Simulation summary

Within r2SCAN, TaMn2B4 [Immm] is found to have a formation energy of -0.60 eV/atom.
Mn₂Fe₂AsSe₂ [P4/nmm, no. 129] was studied in r2SCAN (remark: the magnetic order is undecided), where its magnetic moment equals 0.00 μB/atom.
Within r2SCAN, half-Heusler ZrPdGe is found to have a formation energy of -0.85 eV/atom.
Within r2SCAN, ScOF [Pca2₁, no. 29] is found to have a volume of 11.2 Å³/atom. Experimentally, ScOF (P21/c) has a volume of 11.46 Å³/atom (diffraction).
Ag3PbGe4P6 [Fmm2] was studied in HSE06, where its theoretical band gap equals 0.86 eV.
Within r2SCAN, MgCr₂O₄ [Fd3̄m, no. 227] is found to have a magnetic moment of 0.00 μB/atom.
BeAl2C2 [P-4m2] (carriers: electrons) was studied in a thermal average over PBEsol's bands (fitted to HSE06's), where its electrons' conductivity mass on HSE06's bands equals 0.350 mₑ.
HfMo₂O₈ [P3̄m1, no. 164] was studied in r2SCAN, where its bulk modulus equals 31 GPa.
Within r2SCAN, La₂Zr₂O₅S₂ [I4/mmm, no. 139] is found to have a shear modulus of 53 GPa and a Young's modulus of 139 GPa.
Within HSE06, pyrite-type RuS₂ [Pa3̄, no. 205] is found to have a theoretical band gap of 1.95 eV. Measurements on it find a band gap of 1.3 eV (indirect).
Within r2SCAN, Ir₂Ga₃ [P3̄m1, no. 164] is found to have a shear modulus of 57 GPa and a Young's modulus of 155 GPa.
Within r²SCAN+rVV10, the (211) surface of Sn₄Bi₃ [I4̄3d, no. 220] is found to have a surface energy of 0.49 J/m2.
Within HSE06+D3, romarchite (SnO) is found to have a theoretical band gap of 0.00 eV. In experiments on it, the band gap is 0.7 eV.
Within r2SCAN, AlN [Pbam, no. 55] is found to have a volume of 10.5 Å³/atom. When AlN (P63mc) is measured, the volume is 10.43 Å³/atom (diffraction).
IrSCl [P6₃mc, no. 186] was studied in vdW-DF-cx, where its volume equals 19.6 Å³/atom.
Within r2SCAN, AgScV₂Te₄ [P2₁/m, no. 11] is found to have a shear modulus of 27 GPa and a Young's modulus of 67 GPa.
Within the Boltzmann equation for a metal (on r²SCAN's electron-phonon coupling, with PBEsol's spin-orbit correction), Ba3BiO [Pm-3m] is found to have a mean free path of electrons at 300 K in r2SCAN, with any correction for spin-orbit coupling of 5.2 nm, a phonon-limited resistivity at 300 K in r2SCAN, with any correction for spin-orbit coupling of 45.11 μΩ cm, a resistivity at 300 K of a square wire 8 nm wide in r2SCAN, with any correction for spin-orbit coupling of 67.4 μΩ cm, a Drude lifetime of the electrons at 300 K in r2SCAN, with any correction for spin-orbit coupling of 9.8 fs, a ratio of the highest to the lowest resistivity by direction in r2SCAN, with any correction for spin-orbit coupling of 1.00 and a phonon-limited resistivity at 300 K along the best direction in r2SCAN, with any correction for spin-orbit coupling of 45.11 μΩ cm.
Within Boltzmann equation in r²SCAN, with Cd's mass set to 69.7, CdGa4P4S [R3m] (temperature: 300, mass of: Cd, mass: 69.7) is found to have a mean lattice thermal conductivity at 300 K by the Boltzmann equation in r2SCAN, with one element's mass changed of 26.19 W/(m K), a lattice thermal conductivity in its best direction at 300 K by the Boltzmann equation in r2SCAN, with one element's mass changed of 30.71 W/(m K), a lattice thermal conductivity in its worst direction at 300 K by the Boltzmann equation in r2SCAN, with one element's mass changed of 17.16 W/(m K), a ratio of the best direction's lattice thermal conductivity to the worst's at 300 K by the Boltzmann equation in r2SCAN, with one element's mass changed of 1.79, a mean lattice thermal conductivity with one isotope of each element at 300 K by the Boltzmann equation in r2SCAN, with one element's mass changed of 27.68 W/(m K) and a mean width of the phonons, as a share of their frequency, at 300 K by the Boltzmann equation in r2SCAN, with one element's mass changed of 0.86 %.
Within r2SCAN, MoC₆ [R3̄m, no. 166] (non-spin-polarized) is found to have a formation energy of 0.87 eV/atom.
NdCdPO [P4/nmm, no. 129] (temperature: 300) was studied in r2SCAN, where its lattice thermal conductivity along c at 300 K by the Boltzmann equation in r2SCAN equals 2.97 W/(m K).
Within r²SCAN+U, LiNi₆O₇ [R3̄, no. 148] is found to have a volume of 8.9 Å³/atom.
MgMnF₄ [Cmmm, no. 65] (temperature: 300) was studied in Boltzmann equation in r²SCAN+U (remark: without scattering by spins), where its mean lattice thermal conductivity in r2SCAN+U at 300 K equals 10.1 W/(m K), its lattice thermal conductivity in its worst direction at 300 K by the Boltzmann equation in r2SCAN+U equals 7.62 W/(m K) and its ratio of the best direction's lattice thermal conductivity to the worst's at 300 K by the Boltzmann equation in r2SCAN+U equals 1.74.
Within G0W0@r²SCAN, Os₄AlSi₃ [P4/mmm, no. 123] (start: r²SCAN) is found to have a lifetime of electrons at 2 eV by G0W0 of 14.2 fs, an inelastic mean free path of electrons at 2 eV by G0W0 of 5.4 nm, a lifetime of holes at 2 eV by G0W0 of 7.7 fs, an inelastic mean free path of holes at 2 eV by G0W0 of 3.5 nm and an inelastic mean free path of electrons at 5 eV by G0W0 of 3.0 nm.
SbAs2Se6 [C2/c] was studied in r²SCAN+rVV10, from the optical spectrum, where its plasma energy of the free electrons equals 2.35 eV.